Simulation summary

Task: estimate the GFN1-xTB (tight binding) result for simple cubic Sn.
Answer: volume 24.4 Å³ per atom
In the lab, Sn (I41/amd) shows a volume of 27.05 Å³/atom (diffraction).

Task: estimate the SCAN result for L12 PtNi3 (#221).
Answer: density of states within about 0.2 eV of the Fermi level 1.197 states/eV per atom, mean Fermi velocity 2.883 10⁵ m/s, spin polarisation near the Fermi level -73.52 % and largest spin moment on one atom 0.922 μB

Task: estimate the PBEsol result for B2 RuNb (remark: without LO-TO splitting).
Answer: top optical phonon 133 cm⁻¹

Task: estimate the rev-vdW-DF2 result for orthorhombic MoO3 (under +1.8% shear between [010] and [100]).
Answer: mean distance to the nearest neighbour 1.768 Å, shortest distance from Mo to its first shell of neighbours 1.684 Å and longest distance from Mo to its first shell of neighbours 1.954 Å